Calculated properties

A (110) slab of orthorhombic tantalum(V) oxide [Cmmm] (film thickness 14.9 Å) was studied in HSE06@PBE, where its EA equals 3.55 eV. In experiments on Ta2O5 (phase not stated), the electron affinity is 3.3 eV.

A (110) slab of tetragonal magnesium chromate(VI) [I4₁/amd] (film thickness 9.4 Å) was studied in DFT-r2SCAN (remark: doubtful), where its EA equals 5.96 eV.

Within HSE06@PBE, a (001) slab of monoclinic aluminium tantalate [P2/c] (film thickness 7.3 Å) is found to have an EA of 3.01 eV.

A (110) slab of tetragonal ordered Sc₀.₆In₀.₄N [I4/mmm] (film thickness 4.5 Å) was studied in DFT-PBEsol, where its EA equals 2.93 eV.

Within DFT-PBE, an atomically thin sheet of SSeW (remark: doubtful) is found to have an EA of 3.21 eV.

A (001) slab of monoclinic hafnium dioxide [P2₁/c] (film thickness 5.2 Å) was studied in TPSS, where its EA equals 2.53 eV. Measurements on HfO2 (phase not stated) find an electron affinity of 2.5 eV.

An atomically thin sheet of trigonal HfS₈Sn₃ [P3̄m1] (3 layers thick) was studied in r²SCAN+rVV10, where its EA equals 5.84 eV.

Within HSE06@PBE, a (101̄0) slab of wurtzite indium(III) phosphide (film thickness 7.2 Å) is found to have an EA of 3.73 eV. In experiments on InP (zinc blende, F-43m), the electron affinity is 4.38 eV (300 K).

A (100) slab of orthorhombic ordered Ge₀.₅Si₀.₅O₂ [Cmmm] (film thickness 9.2 Å) was studied in HSE06@PBE, where its EA equals 4.97 eV.

Within DFT-PBEsol, the (100) surface of YTaO4 [P21] (5.1 Å film) is found to have an EA of 3.78 eV.

Within DFT (LDA), the (11-20) surface of MgZnO2 [P3m1] (6.5 Å film) is found to have an EA of 4.01 eV.

Within DFT-PBE, a (112̄0) thin film of ordered Cd₀.₅Zn₀.₅S (approximately 8 Å thick, indexed in the unit cell of the ordered structure) is found to have an EA of 3.91 eV.

Within DFT-HSE06, an atomically thin sheet of rhombohedral GST-124 [R3m] (number of layers: 1) (remark: doubtful) is found to have an EA of 4.75 eV.

Within SCAN, an atomically thin sheet of rhombohedral ordered GaTe₀.₅Se₀.₅ [R3m] (number of layers: 1) (remark: doubtful) is found to have an EA of 3.71 eV.

Within PBE+D3(BJ), an atomically thin sheet of monoclinic indium(II) selenide [C2/m] (3 layers thick) is found to have an EA of 4.09 eV. Measurements on InSe (layered, R3m) find an electron affinity of 4.45 eV (few layers).

A (112̄0) slab of PbSb2O6-type calcium metaantimonate [P3̄1m] (film thickness 10.5 Å) was studied in DFT-PBEsol, where its EA equals 5.36 eV.

Within HSEsol, a (100) slab of orthorhombic Hf₂KLaO₆ [Imm2] (film thickness 5.9 Å) is found to have an EA of 1.54 eV.

Within DFT (LDA), the (11-20) surface of CaAl2Si2 [P-3m1] (4.2 Å film) is found to have an EA of 3.81 eV.

A (010) slab of orthorhombic calcium difluoride [Pnma] (film thickness 3.6 Å) was studied in DFT-PBE, where its EA equals 1.74 eV.

Within PBE+D3(BJ), an atomically thin sheet of monoclinic niobia [P2₁/m] (number of layers: 1) is found to have an EA of 6.35 eV. Experimentally, Nb2O5 (phase not stated) has an electron affinity of 4.33 eV.

A neutral sulfur vacancy defect (Vac(S)) in a sheet of tungsten disulphide (supercell of 36 atoms) was studied in DFT-PBEsol, where its EA equals 4.39 eV.

An atomically thin sheet of orthorhombic ordered W₀.₅Mo₀.₅O₃ [Amm2] (number of layers: 1) was studied in revPBE (remark: doubtful), where its EA equals 7.82 eV.

Within PBEsol+D3(BJ), a (110) slab of zinc-blende cadmium(II) selenide [F4̄3m] (film thickness 12.9 Å) is found to have an EA of 4.57 eV. Measurements on CdSe (P63mc) find an electron affinity of 4.95 eV (approximate value).

Within DFT-PBEsol, a (100) slab of tetragonal ordered Hf₀.₅Ti₀.₅O₂ [P4̄2₁m] (film thickness 4.7 Å) is found to have an EA of 4.18 eV.

A (101̄0) slab of 4H-carborundum (slab thickness 5.3 Å, H-passivated) was studied in DFT (LDA), where its EA equals 1.87 eV.

A (112̄0) slab of wurtzite aluminium arsenide (film thickness 10.0 Å) was studied in rSCAN, where its EA equals 3.79 eV. When AlAs (F-43m) is measured, the electron affinity is 3.5 eV (approximate value).

Within PBE+D3, a (0001) slab of beta-trisilicon tetranitride (film thickness 7.3 Å) is found to have an EA of 3.89 eV. In experiments on Si3N4 (amorphous), the electron affinity is 2 eV.

Within revPBE+D3(BJ), a (101̄0) slab of trigonal As₂In₆P₃Sb [P31m] (film thickness 19.5 Å) is found to have an EA of 4.01 eV.

An atomically thin sheet of germanium carbide was studied in HSE06+D3(BJ), where its EA equals 2.47 eV.

The (010) surface of InGa2Al2As5 [Cm] (8.2 Å film) was studied in PBE+D3, where its EA equals 3.95 eV.

A (112̄0) slab of trigonal ClMg₂P [P3m1] (film thickness 5.9 Å) was studied in DFT-PBE, where its EA equals 3.82 eV.

Within DFT (LDA), a (010) slab of orthorhombic ordered In₀.₅Ga₀.₅N [Pmc2₁] (film thickness 11.8 Å) is found to have an EA of 5.00 eV.